DFT results

compound  space group  functional  result  expt.
Br3 Cl6 Ga1  R-3, rhombohedral  rev-vdW-DF2  mean atomic volume 27.0 Å3/atom  -
Li9Zn2Si4 (lithium zinc silicide)  R3m, rhombohedral  r²SCAN+rVV10  volumetric mass density 2.28 g cm⁻³; cohesive energy 2.75 eV/atom; DOS at the Fermi level 0.149 per eV per atom  -
calcium metaniobate  P-3, trigonal  HSE06  mean atomic volume 13.3 Å3/atom  CaNb2O6 (Pbcn): volume 12.41 Å³/atom (diffraction)
CsBi2CuS4 (cesium bismuth copper sulfide)  Cmc2_1, orthorhombic  r²SCAN+rVV10  volumetric mass density 5.96 g cm⁻³; formation energy with respect to competing phases 3 meV atom⁻¹; cohesive energy 3.46 eV/atom  -